{"compound": "CaCuSb", "space_group": "P6_3/mmc", "system": "lattice fixed to that of CaCuAs", "method": "HSE06 hybrid DFT", "density of states within about 0.2 eV of the Fermi level [states/eV per atom]": 0.145}
{"compound": "Cu2AgSbTe4", "space_group": "C2/m", "method": "MS0", "formation energy [eV per atom]": 0.0}
{"compound": "Hg5S2Se3", "space_group": "Imm2", "method": "r2SCAN meta-GGA", "computed band gap [eV]": 0.0}
{"compound": "In3SnGe2Sb3", "space_group": "R3", "method": "r2SCAN meta-GGA", "volume [Å³ per atom]": 27}
{"compound": "PdTe5", "space_group": "P2/m", "method": "r2SCAN meta-GGA", "density of states within about 0.2 eV of the Fermi level [states/eV per atom]": 0.382}
{"compound": "Li2InGaTe4", "space_group": "I-4", "method": "DFT (PBEsol)", "lowest optical phonon at the zone centre (negative if imaginary) [cm⁻¹]": 40.49, "mean electronic relative permittivity": 7.461, "long-wavelength refractive index (mean over directions)": 2.732}
{"compound": "MnP-type PtGe", "space_group": "Pnma", "system": "+1.5% biaxial strain in the (001) plane", "method": "r2SCAN meta-GGA", "volume [Å³ per atom]": 17, "lab value": "unstrained PtGe (Pnma): volume = 16.08 Å³/atom (diffraction)"}
{"compound": "Mg2SnGeN4", "space_group": "Pmn2_1", "method": "SCAN+rVV10", "remark": "doubtful", "hole mass (harmonic mean over directions) [m_e]": 0.732}